First-principles data

[PBEsol] Ag2Cl6NaSc in R3 (remark: without LO-TO splitting): ω_max(Γ) = 285 cm^-1
[r2SCAN] reidite (ZrSiO4) in I41/a, +0.75% biaxial strain in the (110) plane (remark: doubtful): m_e* = 3.88 m_e
[PBEsol] Co2FeNi3 in P4/mmm: magnetization M = 1.29 Bohr magnetons per atom
[LDA] AgGa3As2Te2 in P-4m2 (remark: doubtful: it includes the strain energy of another functional's geometry): formation enthalpy = -0.23 eV/atom
[PBEsol] Pb5Se4Te in P3m1: harmonic mean of the directional hole effective masses = 0.298 m_e
[LDA] As2La2O2TiZn in P-4m2, +1.5% uniaxial deformation along [100], cell otherwise fixed: theoretical energy gap = 0.00 eV
[PBEsol] Mg2O3Te2Zn3 in P1: formation enthalpy = -1.22 eV/atom
[GLLB-SC] BeCuGaSe3 in Cc, (001) in-plane biaxial strain of -0.5%: m_e* = 0.16 m_e
[r2SCAN] ordered Ga0.75Al0.25P0.25As0.75 in P3m1: m_e* = 0.16 m_e
[r2SCAN+rVV10] Al4Co3 in I4/mmm: formation enthalpy = -0.33 eV/atom
[mBJ] Mg2O3Zn in I4/mmm, (100) in-plane biaxial strain of +1%: theoretical E_g (direct) = 5.365 eV
[r2SCAN+rVV10] lead(IV) sulfide in P6_3mc (remark: doubtful: the gap is so narrow that the bands may be inverted): m_e* = 0.29 m_e
[revTPSS] MoN2Ta3 in P3m1: electronic density of states near the Fermi level (within about 0.4 eV) = 0.520 states/eV per atom
[PBEsol] GdC2 in C2/m: electronic density of states near the Fermi level (within about 0.2 eV) = 0.130 states/eV per atom, near-E_F spin polarization = 15.40 %, Voigt–Reuss–Hill shear modulus = 43.91 GPa, Young's modulus (Voigt–Reuss–Hill average) = 116.2 GPa, largest on-site spin moment = 6.855 μB, ν (Hill average) = 0.323
[r2SCAN] Fe13Ga3 in Amm2: electronic density of states near the Fermi level (within about 0.4 eV) = 0.518 states/eV per atom, near-E_F spin polarization = -38.38 %, largest on-site spin moment = 2.728 μB
[PBEsol] Co2HfNiO6 in R3, (0001) in-plane biaxial strain of +2.4% (remark: doubtful): magnetization M = 0.20 Bohr magnetons per atom
[HSE06] NaO5PTi in C2/c: V/N = 11.2 Å3/atom
[PET-MAD-S 1.6 (machine-learned potential)] Nb5Ga6 in Cmmm: Voigt–Reuss–Hill shear modulus = 70.89 GPa, Young's modulus (Voigt–Reuss–Hill average) = 183.2 GPa, ν (Hill average) = 0.292, speed of sound (longitudinal, polycrystalline) = 5.463 km/s, v_t (polycrystal) = 2.962 km/s, Debye temperature derived from elastic moduli = 386.6 K
[PBEsol] MgSc2S4 in Fd-3m, -1.5% uniaxial strain along [001]: ρ = 2.724 g/cm^3, mean distance to the closest neighbouring atom = 2.470 angstrom, distance from scandium to the closest atom in its first coordination shell = 2.556 angstrom, longest Sc bond length in the first coordination shell = 2.566 angstrom, ⟨ε_⊥⟩ = 0.615 %
[EAM (force field)] Ni7W in P-6m2, ε_[1-100] = +3%, uniaxial: V/N = 11.6 Å3/atom
[HSE06] NiAs-type niobium monosulfide, ε_[1-100] = +3%, uniaxial: V/N = 15.4 Å3/atom; vs measured: unstrained NbS (P63/mmc): volume 15.42 Å³/atom (diffraction)
[PBEsol] W3MoO12 in I4mm, +2% biaxial strain in the (110) plane, other dimensions held (remark: doubtful): harmonic mean of the directional hole effective masses = 1.671 m_e
[HSE12s] LaLuP2 in P4/mmm: theoretical energy gap = 0.00 eV
[PBEsol+DMFT] AlLaPd in P-6m2: maximum PM-phase persistent d-shell moment = 0.014 μB, max. d-shell μ_inst = 0.712 μB, quasiparticle mass enhancement factor m*/m_b = 1.004
[MS-B86bl] O3PbRh in P6_3/mmc, lattice fixed to that of BaRhO3: reflectance at 589 nm = 22.64 %, index of refraction at 589 nm = 2.592, optical constant k at λ = 589 nm = 0.707, index of refraction at 193 nm = 1.425
[HSE06] Au2Li in Fd-3m, lattice fixed to that of LiPt2: theoretical energy gap = 0.00 eV
[r2SCAN] In2Ir2MnPdTi2 in P-4m2: electronic density of states near the Fermi level (within about 0.2 eV) = 0.323 states/eV per atom
[PET-OMat-S (machine-learned potential)] Ru4TiW3 in I4/mmm: c44 = 95.75 GPa, ν (Hill average) = 0.361, speed of sound (longitudinal, polycrystalline) = 5.184 km/s, v_t (polycrystal) = 2.414 km/s, Debye temperature derived from elastic moduli = 328.1 K
[r2SCAN] Cs2I5In in P4/mmm: formation enthalpy = -1.37 eV/atom
[PBEsol+SOC] SmCo3B2 in P6/mmm, -3.6% uniaxial strain along [0001]: electronic density of states near the Fermi level (within about 0.2 eV) = 1.665 states/eV per atom, largest on-site spin moment = 5.243 μB, largest magnitude of the atomic orbital moment μ_L = 2.188 μB
[EAM (force field)] iron palladium in Pmma: V/N = 13.4 Å3/atom
[SCAN+rVV10] GeMgS2 in P4/mmm: formation enthalpy = -0.97 eV/atom